Simulation summary

At the PET-OMat-S (machine-learned potential) level, NiCu2MnTe4 (P-42m, No. 111) shows an elastic Debye temperature of 159.4 K.

According to r2SCAN meta-GGA, Be3Pb3S2Se4 (Cm, No. 8) has a density of 5.659 g/cm³, a mean distance to the nearest neighbour of 2.335 Å, a lattice constant a of 15.22 Å, a lattice constant b of 3.840 Å, a lattice constant c of 10.33 Å and a β of the conventional cell of 91.05 °.

At the PET-OMat-S (machine-learned potential) level, InFe2Ti2 (P4/mbm, No. 127) shows a volume of 15 Å³/atom.

At the PET-OMat-S (machine-learned potential) level, PtNi3Pd8 (P1, No. 1) (ε_[100] = -1.6%, uniaxial) shows an energy relative to the unstrained cell of 0.945 meV/atom and a uniaxial stress, positive in tension of -1.333 GPa.

According to HSE06 hybrid DFT, MgLa2GeO6 (R-3) has a computed band gap of 6.1 eV.

At the rVV10 level, Al4CuCo3 (P3m1, No. 156) shows a density of states within about 0.2 eV of the Fermi level of 0.851 states/eV per atom, a spin polarisation near the Fermi level of -38.91 %, a shear modulus (Hill average) of 39.75 GPa, a Young's modulus (Hill average) of 107.4 GPa, an elastic constant C11 of 176.5 GPa and an elastic constant C12 of 100.8 GPa.

At the WC level, CrSi (P21/c, No. 14) shows a density of states within about 0.2 eV of the Fermi level of 0.693 states/eV per atom.

According to DFT (PBEsol), Sr2ZnN2O8 (C2/m) has an energy of formation of -1.3 eV/atom.

At the r2SCAN meta-GGA level, TiZr3Ba4O12 (P4/mmm, No. 123) (at 4 gigapascals) shows a change in volume of -2.260 %.

Measurements on MoBaO4 (scheelite, I41/a) at ambient pressure find an optical gap of 4.5 eV (powder, ball-milled 5 h at 500 rpm, crystallite size 24 nm, UV-Vis absorption). According to HSE06 hybrid DFT, MoBaO4 (I41/a, No. 88) (at 16 gigapascals) has a computed smallest direct gap of 5.662 eV.

According to GW (G0W0@PBE), anti-CdI2-type Ta2C ([1-100], [0001] shear strain component = +3.38%) (remark: doubtful: the k-mesh, or the interpolation on it, may be too coarse) has a density of states within about 0.2 eV of the Fermi level of 0.227 states/eV per atom.

At the DFT-LDA level, AuCrSe4 (P2/m, No. 10) (parallel spin alignment) shows a net moment of 0.5 μB/atom.

At the optB88-vdW level, LaIrGa5 (P4/mmm) (remark: doubtful: it includes the strain energy of another functional's geometry) shows an energy of formation of -0.5 eV/atom.

Experiment gives unstrained Fe2Zr (Fd-3m) a volume of 14.83 Å³/atom (diffraction). At the EAM (force field) level, MgCu2-type Fe2Zr (under biaxial strain of -1% in the (001) plane) shows a volume of 14 Å³/atom.

At the DFT (PBEsol) level, Ni2Pt5 (I4/mmm, No. 139) (ε_[110] = +1.5%, uniaxial) shows a density of states within about 0.2 eV of the Fermi level of 1.728 states/eV per atom, a spin polarisation near the Fermi level of -13.89 %, a largest spin moment on one atom of 0.587 μB, an energy relative to the unstrained cell of 1.787 meV/atom and a uniaxial stress, positive in tension of 2.781 GPa.

According to MS-B86bl, SnC (P-4m2, No. 115) has a volume of 18 Å³/atom.

At the r2SCAN meta-GGA level, CaSrPb2S4 (P2/m, No. 10) shows an energy of formation of -1.5 eV/atom.

At the B3LYP level, NiLaLiSi (F-43m, No. 216) shows a computed smallest direct gap of 1.685 eV.

At the r2SCAN meta-GGA level, TaNbCo4 (P-3m1) shows a lattice constant a of 4.783 Å, a lattice constant c of 7.859 Å, a density of 10.87 g/cm³ and a mean distance to the nearest neighbour of 2.506 Å.

According to r2SCAN+rVV10, CoCs2SeSF (Cm, No. 8) (ε_[11-20] = +1%, uniaxial) (remark: doubtful) has a hole mass (harmonic mean over directions) of 3.195 m_e.

According to DFT (PBEsol), AlGaPAs (Pmm2, No. 25) has a volume of 22 Å³/atom.

At the DFT-LDA level, Ba2LuInAu2Te6 (C2/m) (remark: doubtful: it includes the strain energy of another functional's geometry) shows an energy of formation of -0.9 eV/atom.

According to r2SCAN meta-GGA, GaSc4YN6 (P2/m, No. 10) (ε_[100] = +1.5%, uniaxial) has a mean electron mass of 0.29 m_e.

At the DFT (PBEsol) level, cubic double perovskite TaAlSr2O6 (ε_[110] = -1%, uniaxial) shows a volume of 12 Å³/atom.